Calculated properties

VPt2S6 [P-3m1, trigonal] by rev-vdW-DF2 -> formation energy per atom -0.62 eV atom⁻¹
CsAgCdTe2 [I-4m2, tetragonal] by HSE06 -> mean atomic volume 34.7 Å3/atom
BaAg2 [P6/mmm] by PBEsol -> mean atomic volume 28.2 Å3/atom; vs lab value: BaAg2 (Imma): volume 27.99 Å³/atom (293 K, diffraction)
Ca6SO2Br6 [P-31m, trigonal] by SevenNet-l3i5+D3(BJ) (machine-learned potential) (remark: without LO-TO splitting) -> top zone-centre optical mode 319 1/cm
Sr4PBiO [I4mm, tetragonal] by vdW-DF-cx -> electron effective mass 0.22 mₑ
In3AlP3Sb [Pm, monoclinic] by PET-OMAD-S (machine-learned potential) -> mean atomic volume 26.1 Å3/atom
YLu2As3 [I4/mmm, tetragonal] by LDA -> average DOS within approximately ±0.2 eV of the Fermi level 0.111 states/eV per atom
Ru2CoNiSi4 [Cmmm, orthorhombic], +1.5% biaxial strain in (010), no Poisson relaxation by SevenNet-0 (machine-learned potential) -> strain-induced change in total energy 7.592 meV atom⁻¹, average of the two in-plane principal stresses (tension taken as positive) 6.539 GPa
YCu2GeP [I4mm, tetragonal] by vdW-DF2 -> calculated Eg 0.00 eV
ZnTiF6 [P-31c, trigonal] by r2SCAN (remark: doubtful) -> hole eff. mass (directional harmonic avg.) 3.492 mₑ
Ni3Pt4Cu [P4/mmm, tetragonal] by MVS -> average DOS within approximately ±0.2 eV of the Fermi level 1.084 states/eV per atom, spin polarisation in the vicinity of the Fermi level -69.67 %, maximum atom-resolved spin moment 0.937 Bohr magnetons
Ru2Ir9Co [P4/mmm, tetragonal] by LDA -> calculated Eg 0.00 eV
CoPt7 [Fm-3m, cubic], biaxially strained by -1% in the (001) plane by r2SCAN (remark: doubtful) -> magnetic moment per atom 0.54 μ_B/atom
Li2Ta2SeTe3 [P3m1, trigonal] by PBEsol -> electron effective mass 0.41 mₑ
C2H14F4O5SZr [P-1, triclinic] by rVV10 (remark: doubtful) -> hole eff. mass (directional harmonic avg.) 7.132 mₑ
Cu9Zn2Ge [P4/mmm, tetragonal] by LDA -> average DOS within approximately ±0.4 eV of the Fermi level 0.279 states/eV per atom
HfPtCuIn [P42/mmc, tetragonal] by PET-OMat-S (machine-learned potential) -> relative energy vs. F-43m ordering 160.3 meV atom⁻¹
MnPt3 [P4/mmm, tetragonal], biaxially strained by +2.4% in the (001) plane by PBEsol -> mean atomic volume 14.6 Å3/atom; vs lab value: unstrained MnPt3 (Pm-3m): volume 14.83 Å³/atom (diffraction)
AgIn6Bi [P4/mmm, tetragonal] by r2SCAN -> formation energy per atom 0.05 eV atom⁻¹
Mg2Ag3Cd3 [P-6m2, hexagonal], uniaxial strain ε = -1.6% along [1-100] by r2SCAN -> average DOS within approximately ±0.2 eV of the Fermi level 0.293 states/eV per atom, strain-induced change in total energy 1.591 meV atom⁻¹, σ (uniaxial, tension positive) -1.475 GPa
SnGeSe2 [Pmn21, orthorhombic] by r2SCAN+rVV10 -> first-shell Sn bond distance (max.) 2.762 Å
TiNiAgAl [F-43m, cubic] by LDA -> average DOS within approximately ±0.2 eV of the Fermi level 0.516 states/eV per atom, ⟨vF⟩ 2.167 10⁵ m/s
RbAg2TlSe2 [P-3m1, trigonal] by HSE06 -> calculated Eg 0.90 eV
Co2Pt [P-3m1] by r2SCAN -> magnetic moment per atom 1.34 μ_B/atom